Within r²SCAN, SnZnNa₂Te₄ (I4̄, tetragonal) is found to have a volume of 35.9 Å³ per atom.
Within HSE, Ga₂Mn₅Ge (I4̄m2, tetragonal) (+1% biaxial strain in the (001) plane) (remark: not the ground state) is found to have a computed band gap of 0.00 eV.
Within r²SCAN, Fe₅Co (Amm2, orthorhombic) (remark: doubtful: it relaxed to a cell whose proportions differ from the given one's by over 8%) is found to have a volume of 11.9 Å³ per atom.
NiV₃ (Pm3̄n, cubic) (-1% uniaxial strain along [111]) was studied in PET-OMAD-S (machine-learned potential), where its volume equals 12.1 Å³ per atom.
CH₃GeNO (Pnma, orthorhombic) was studied in r2SCAN+D3(BJ), where its electron effective mass equals 1.22 electron masses.
zincblende CdSe (+2.25% uniaxial strain along [111], other dimensions held) was studied in GLLB-SC, where its electron effective mass equals 0.09 electron masses. In the lab, CdSe (F-43m) shows an electron mass of 0.119 m_e (film, doped, 10.5 nm, 4.2 K, cyclotron resonance).
Within GGA-PBEsol, Cd₂Zn₄Mo (I4/mmm, tetragonal) is found to have a bulk modulus of 100 GPa.
Co₂Ir₃Mo (P6̄m2, hexagonal) was studied in LDA, where its magnetic moment equals 0.57 μB per atom.
C₁₀H₂Cl₂O₂S₂ (P2₁/c, monoclinic) was studied in PET-OMat-S+D3(BJ) (machine-learned potential), where its volume equals 13.8 Å³ per atom. In the lab, it shows a volume of 14.55 Å³/atom (100 K, diffraction).
Na₃Ba₃Sb₂Bi (P6̄2m, hexagonal) was studied in PET-OMat-S (machine-learned potential), where its elastic constant C44 equals 19.93 GPa, its Poisson's ratio (Hill average) equals 0.230, its longitudinal speed of sound in a polycrystal equals 3.096 km/s, its transverse speed of sound in a polycrystal equals 1.833 km/s and its elastic Debye temperature equals 181.9 K.
ScTi₂N (R3̄m, rhombohedral) was studied in MACE-MPA-0 (machine-learned potential), where its shear modulus (Hill average) equals 49.36 GPa, its Young's modulus (Hill average) equals 130.8 GPa, its elastic constant C11 equals 257.1 GPa, its elastic constant C12 equals 75.10 GPa, its elastic constant C13 equals 52.91 GPa and its elastic constant C33 equals 247.3 GPa.
MoTiW₂S₈ (P3m1, trigonal) was studied in HSE, where its computed band gap equals 0.00 eV.